{"formula": "AlO(OH)", "sg": "C2/m", "xc": "DFT-r2SCAN", "theoretical density [g/cc]": 3.28, "formation energy with respect to competing phases [meV per atom]": 44, "atomization energy per atom [eV/atom]": 5.36, "experimental value": "AlO(OH) (diaspore, Pnma): density 3.38 g/cm³ (X-ray density from cell)"}
{"formula": "Sr₃InN₃", "sg": "P6₃/m", "xc": "r2SCANh", "magnetic moment per atom [Bohr magnetons per atom]": 0.0}
{"formula": "Li3Zn2Be2Al3S10", "sg": "Pna21", "xc": "DFT-r2SCAN", "volume [Å3/atom]": 18}
{"formula": "HgSi₂O₄(100)", "sg": "F4̄3m", "xc": "DFT-r2SCAN", "surface energy σ [J/m2]": 1.0}
{"formula": "RbCu₉Sn₄", "sg": "R3̄m", "xc": "r2SCAN+rVV10", "E_f [eV/atom]": 0.0}
{"formula": "HfTaC2", "sg": "P63/mmc", "xc": "a learned potential, on a structure that the potential relaxed and DFT didn't", "volume of the MLFF-optimized structure without DFT optimization [Å3/atom]": 11.65, "energy of formation ΔE_f from a machine-learned interatomic potential at the geometry optimized with that potential rather than DFT [eV/atom]": -0.903, "MLIP energy above competing phases (MLIP-relaxed structure, no DFT relaxation) [meV per atom]": 66}
{"formula": "B2 RuAl", "xc": "DFT-PBEsol", "elastic shear modulus [GPa]": 115, "Young's modulus [GPa]": 294, "experimental value": "shear modulus 106 GPa (polycrystal, experimental column of Table 8), Young's modulus 267 GPa"}
{"formula": "Zr₂Si₂AsSe", "sg": "P4/nmm", "xc": "DFT-r2SCAN", "magnetic moment per atom [Bohr magnetons per atom]": 0.0}
{"formula": "MnV2O7", "sg": "C2/c", "xc": "r2SCAN+U", "energy to create one oxygen vacancy on a crystal facet [eV]": 0.28}
{"formula": "Cs₂Li₂Cu₂Te₃", "sg": "I4̄m2", "xc": "HSE06+D3", "calculated direct gap E_g^dir [eV]": 1.79, "calculated SOC-corrected band gap [eV]": 1.51, "theoretical density [g/cc]": 5.58, "formation energy with respect to competing phases [meV per atom]": 62}
{"formula": "Al₃SbBr₆", "sg": "P2₁", "xc": "DFT-r2SCAN", "calculated bandgap [eV]": 3.8}
{"formula": "Co3Ir", "sg": "P2/c", "xc": "DFT-r2SCAN", "volume [Å3/atom]": 12}
{"formula": "Ta₂MoTe₂", "sg": "I4/mmm", "xc": "r2SCAN+rVV10", "elastic shear modulus [GPa]": 34, "Young's modulus [GPa]": 88}
{"formula": "BaTa₂O₆", "sg": "P4/mmm", "xc": "DFT-r2SCAN", "E_f [eV/atom]": -3.2}
{"formula": "cubic LuH₂", "xc": "DFT-r2SCAN", "E_f [eV/atom]": -0.8, "experimental value": "formation enthalpy -49.5 kcal/mol (from dissociation pressures)"}
{"formula": "LaBi₃Ge₅HBO₁₇", "sg": "P1", "xc": "r2SCANh", "volume [Å3/atom]": 14}
{"formula": "In4AsP3", "sg": "I-42m", "case": "interstitial H", "xc": "a hydrogen-like model (on r2SCAN's band mass)", "remark": "a hydrogen-like estimate", "donor CTL below the CB minimum [eV]": 0.01, "deepest defect level measured from the nearest band edge [eV]": 0.01}
{"formula": "Li₂MgSiTe₃Se", "sg": "Pna2₁", "xc": "DFT-HSE06", "calculated bandgap [eV]": 2.5}
{"formula": "Cu6AuO8", "sg": "Immm", "case": "(011) surface", "xc": "PET-MAD, on structures that it relaxed and DFT didn't", "remark": "on the first side of (011), with the saddle 0.76 eV below the gas", "activation energy for dissociative chemisorption of H₂O(g) (ML potential energies and geometries) [eV]": 0.00}
{"formula": "V2Tc", "sg": "I4/mmm", "xc": "DFT-r2SCAN", "elastic shear modulus [GPa]": 118, "Young's modulus [GPa]": 304}
{"formula": "Ba5IrO8", "sg": "P-1", "xc": "DFT-HSE06", "calculated bandgap [eV]": 2.0}
{"formula": "BaCu₂O₄", "sg": "C2/m", "xc": "r2SCAN+rVV10", "E_f [eV/atom]": -1.4}
{"formula": "CsSc15Zr6B24Sb6N6", "sg": "P-62m", "xc": "DFT-r2SCAN", "magnetic moment per atom [Bohr magnetons per atom]": 0.0}
{"formula": "Ta₄GeC₃(101̄0)", "sg": "P6₃/mmc", "xc": "DFT-r2SCAN", "workfunction [eV]": 3.6}
{"formula": "Mg₅SnV₁₂O₃₆", "sg": "C2/m", "xc": "DFT-r2SCAN", "bulk modulus K [GPa]": 69}
{"formula": "KAu₂Sb₂", "sg": "P4/nmm", "xc": "r2SCAN+rVV10", "volume [Å3/atom]": 26}
{"formula": "In₂SiO₄", "sg": "Fd3̄m", "xc": "DFT-r2SCAN", "theoretical density [g/cc]": 6.02, "formation energy with respect to competing phases [meV per atom]": 353, "atomization energy per atom [eV/atom]": 4.82}
{"formula": "Mg₁₁Cd₆Zn₁₂SnSe₃₀", "sg": "P1", "xc": "HSEsol", "calculated bandgap [eV]": 1.4}
{"formula": "RaCu₂ThS₄", "sg": "Cm", "xc": "DFT-HSE06", "calculated direct gap E_g^dir [eV]": 2.48, "calculated SOC-corrected band gap [eV]": 2.32}
{"formula": "rocksalt TaC(100)", "xc": "DFT-r2SCAN", "remark": "on (100), O next to Ta, H to C", "E_FS(H₂O dissociation, adjacent fragments, r²SCAN) [eV]": -0.53}
{"formula": "KNa2Cu3P2", "sg": "R-3m", "xc": "DFT-r2SCAN", "magnetic moment per atom [Bohr magnetons per atom]": 0.0}
{"formula": "KNaWMo₂O₁₀", "sg": "P2₁2₁2₁", "xc": "r2SCAN+U+rVV10", "magnetic moment per atom [Bohr magnetons per atom]": 0.0}